First-principles data

Pt2 Sb1 Sc5 in I4/mcm, #140
functional: PBEsol
enthalpy of formation: -1.0 eV/atom

Fe3 Ge2 Zr1 in Pmmn, #59
functional: r2SCAN
enthalpy of formation: -0.3 eV/atom

fergusonite NdNbO4
functional: r2SCAN
enthalpy of formation: -3.4 eV/atom

C8 Ga24 N24 Si7 Ti1 in Cm, #8
functional: r2SCANh
enthalpy of formation: -0.6 eV/atom

Sc4 Sn3 in I-43d, #220
functional: PBEsol
enthalpy of formation: -0.7 eV/atom

I1 La5 Te4 in R-3m, #166
functional: r2SCAN
enthalpy of formation: -1.7 eV/atom

In2 Mg1 S4 in P4122, #91
functional: r2SCAN
enthalpy of formation: -1.0 eV/atom

LaCu3 in Pnma
functional: r2SCAN
enthalpy of formation: -0.1 eV/atom

Ag2 Ge1 Li2 in R-3m, #166
functional: r2SCAN
enthalpy of formation: -0.2 eV/atom

Ca1 La2 Te3 in P-3m1, #164
functional: r2SCAN+rVV10
enthalpy of formation: -1.9 eV/atom

orthorhombic Sr2Si in Pnma, #62
functional: r2SCAN
enthalpy of formation: -0.5 eV/atom
experiment: formation enthalpy -119.1 kJ/mol, or -0.4115 eV/atom (powder, 298 K, Knudsen effusion mass spectrometry and weight loss)

åkermanite-type Ba2MnGe2O7
functional: r2SCAN+U
enthalpy of formation: -2.5 eV/atom

S3 Ti1 in P21/m, #11
functional: rev-vdW-DF2
enthalpy of formation: -1.1 eV/atom

Hf27 N54 Ru1 Zr26 in P-1, #2
functional: r2SCAN
enthalpy of formation: -1.9 eV/atom

CaGa2 in P63/mmc
functional: PBEsol
enthalpy of formation: -0.6 eV/atom
experiment: formation enthalpy -116 kJ/mol (give or take 0.05, at 298 K, by liquid-gallium solution calorimetry)

Al1 Tb3 in Pm-3m, #221
functional: r2SCAN
enthalpy of formation: -0.2 eV/atom

BiSc3S6 in C2/c
functional: r2SCAN+D4
enthalpy of formation: -1.7 eV/atom

Ga1 Mo1 O4 in I41md, #109
functional: r2SCAN+U
enthalpy of formation: -2.0 eV/atom

Cs4BaCl6 in R-3c
functional: r2SCAN+rVV10
enthalpy of formation: -2.5 eV/atom

Cu1 O6 V2 in P-1, #2
functional: r2SCAN+U
enthalpy of formation: -2.0 eV/atom

SrCdO2 in Pnma
functional: r2SCAN
enthalpy of formation: -2.1 eV/atom

wolframite InTaO4 in P2/c
functional: B3LYP
enthalpy of formation: -2.6 eV/atom

Fe4 O9 Ta2 in P-1, #2
functional: r2SCAN
enthalpy of formation: -2.1 eV/atom

Ca16Cr15TeO48 in P-1
functional: r2SCAN+U
enthalpy of formation: -2.6 eV/atom

Al3 Cu6 Zn1 in P3m1, #156
functional: r2SCAN
enthalpy of formation: 0.0 eV/atom

Li2 N2 Zr1 in P-3m1, #164
functional: r2SCAN+rVV10
enthalpy of formation: -1.4 eV/atom

Ag2 Cd1 S3 Se1 Si1 in Cm, #8
functional: HSE06
enthalpy of formation: -0.5 eV/atom

Mg4 S1 Se2 Te1 in R3m, #160
functional: vdW-DF3-opt2
enthalpy of formation: -1.2 eV/atom

HfZr3C2 in P-3m1, no spin
functional: r2SCAN
enthalpy of formation: -0.7 eV/atom

Nb5 P4 Pd4 in I4/m, #87
functional: r2SCAN
enthalpy of formation: -0.8 eV/atom

Hf2 N3 Th1 in P-3m1, #164
functional: r2SCAN
enthalpy of formation: -1.8 eV/atom

In1 Lu3 N2 in P63/mmc, #194
functional: r2SCAN
enthalpy of formation: -1.5 eV/atom